We ran LDA on the tungsten platinum selenide WPtSe4 [Pmn21] and found that its density of states within about 0.4 eV of the Fermi level is 0.533 states/eV per atom.
We ran PBEsol on ThMoB4 [Cmmm] and found that its density of states within about 0.4 eV of the Fermi level is 0.340 states/eV per atom.
When the titanium tantalum aluminum carbide TiTa7Al2C6 [P3m1] (-1% biaxial strain in the (0001) plane) is calculated with PBEsol, the density of states within about 0.4 eV of the Fermi level is 0.246 states/eV per atom, the energy relative to the unstrained cell is 4.244 meV/atom and the mean in-plane stress, positive in tension is -5.273 GPa.
We ran PBEsol on the zirconium niobium silicide ZrNbSi4 [P2/c] and found that its density of states within about 0.4 eV of the Fermi level is 0.275 states/eV per atom.
We ran PBEsol on the hafnium tungsten oxide HfWO4 [Pc] (+1.6% biaxial strain in the (010) plane) and found that its density of states within about 0.4 eV of the Fermi level is 0.383 states/eV per atom.
When the tantalum tungsten molybdenum selenide TaWMo2Se8 [Cm] (+0.75% uniaxial strain along [001]) is calculated with PBE (remark: doubtful), the density of states within about 0.4 eV of the Fermi level is 0.266 states/eV per atom.
When Ge2SiC [Pmm2] is calculated with rSCAN, the density of states within about 0.4 eV of the Fermi level is 0.122 states/eV per atom.
We ran MS2 on CrTiNbN3 [P3m1] and found that its density of states within about 0.4 eV of the Fermi level is 0.342 states/eV per atom, its spin polarisation near the Fermi level is -18.39 % and its largest spin moment on one atom is 2.446 μB.
We ran PBEsol on Fe2GeC4 [Fd-3m] (on the lattice of Fe2GeO4) and found that its density of states within about 0.4 eV of the Fermi level is 0.629 states/eV per atom, its spin polarisation near the Fermi level is -8.49 % and its largest spin moment on one atom is 1.562 μB.
We ran WC on the rhenium molybdenum oxide Re2MoO9 [P4/mmm] (remark: doubtful) and found that its density of states within about 0.4 eV of the Fermi level is 0.173 states/eV per atom.
When ordered Si1.5Ge0.5C [P3m1] is calculated with PBEsol, the density of states within about 0.4 eV of the Fermi level is 0.224 states/eV per atom.
In experiments on PtFe (P4/mmm), the ordered moment is 2.8 μB (for Fe, by neutron diffraction, on a bulk sample). When L10 PtFe [P4/mmm] (at 3 GPa) is calculated with LDA (VWN), the density of states within about 0.4 eV of the Fermi level is 1.261 states/eV per atom and the largest spin moment on one atom is 2.808 μB.
We ran PW91 on cubic SrVO3 [Pm-3m] (no spin) and found that its density of states within about 0.4 eV of the Fermi level is 0.341 states/eV per atom.
When the titanium niobium nitride Ti5NbN6 [P-3m1] is calculated with PBEsol, the density of states within about 0.4 eV of the Fermi level is 0.428 states/eV per atom.
When Na5Pb2O6 [P-31m] is calculated with LDA, the density of states within about 0.4 eV of the Fermi level is 0.124 states/eV per atom.
We ran r2SCAN+D3(BJ) on TaMoS2Se2 [P3m1] and found that its density of states within about 0.4 eV of the Fermi level is 0.321 states/eV per atom.
When ordered PtGe0.25Si0.75 [Cmc21] is calculated with PBEsol, the density of states within about 0.4 eV of the Fermi level is 0.254 states/eV per atom.
We ran r2SCAN+D3(BJ) on the tungsten platinum rhenium sulfide W2PtReS8 [P3m1] and found that its density of states within about 0.4 eV of the Fermi level is 0.356 states/eV per atom, its spin polarisation near the Fermi level is 20.31 % and its largest spin moment on one atom is 0.573 μB.
We ran LDA (VWN) on ordered Bi2Se0.75Te0.25 [P3m1] and found that its density of states within about 0.4 eV of the Fermi level is 0.501 states/eV per atom.
We ran SCAN on intermetallic Pb11Bi [Pmm2] (+1.6% uniaxial strain along [001]) (remark: doubtful) and found that its density of states within about 0.4 eV of the Fermi level is 0.455 states/eV per atom.
We ran PBEsol on the hafnium tantalum nitride HfTaN2 [Amm2] (+2% uniaxial strain along [001]) and found that its density of states within about 0.4 eV of the Fermi level is 0.318 states/eV per atom, its energy relative to the unstrained cell is 6.521 meV/atom and its uniaxial stress, positive in tension is 9.511 GPa.
When Pd4GeSi [Pmmn] is calculated with AM05, the density of states within about 0.4 eV of the Fermi level is 0.474 states/eV per atom.
We ran LDA on Ni [Fm-3m] (no spin) (remark: doubtful) and found that its density of states within about 0.4 eV of the Fermi level is 2.112 states/eV per atom.
We ran r2SCAN+rVV10 on the ruthenium cobalt platinum silicide RuCo3PtSi10 [Cm] (at 12 GPa) and found that its density of states within about 0.4 eV of the Fermi level is 0.215 states/eV per atom.
We ran r2SCAN on the calcium nickel hydride Ca2NiH4 [Cmmm] and found that its density of states within about 0.4 eV of the Fermi level is 0.293 states/eV per atom.
We ran r2SCAN+rVV10 on Ti4PtNi3Si4 [Pm] (-2.4% biaxial strain in the (001) plane) (remark: doubtful: the average over energy may be far from the value at the Fermi level itself, and can even change the other way) and found that its density of states within about 0.4 eV of the Fermi level is 0.433 states/eV per atom.
When TaNbN2 [P321] (-1.5% uniaxial strain along [1-100]) is calculated with PBEsol, the density of states within about 0.4 eV of the Fermi level is 0.121 states/eV per atom, the energy relative to the unstrained cell is 3.576 meV/atom and the uniaxial stress, positive in tension is -6.646 GPa.
We ran PBEsol on Sr3Hf2TaO9 [P4/mmm] and found that its density of states within about 0.4 eV of the Fermi level is 0.143 states/eV per atom.
We ran PBEsol on the ruthenium cobalt palladium silicide RuCoPd2Si8 [P2/m] and found that its density of states within about 0.4 eV of the Fermi level is 0.293 states/eV per atom.
We ran PBE on the hafnium titanium niobium nitride Hf3TiNb2N6 [C2/m] (-1.5% uniaxial strain along [001]) and found that its density of states within about 0.4 eV of the Fermi level is 0.366 states/eV per atom, its energy relative to the unstrained cell is 2.826 meV/atom and its uniaxial stress, positive in tension is -5.431 GPa.
When InAl5N5Sb [P3m1] is calculated with PBEsol, the density of states within about 0.4 eV of the Fermi level is 0.128 states/eV per atom.
When TaWMoP3 [P-6m2] is calculated with PBE, the density of states within about 0.4 eV of the Fermi level is 0.406 states/eV per atom.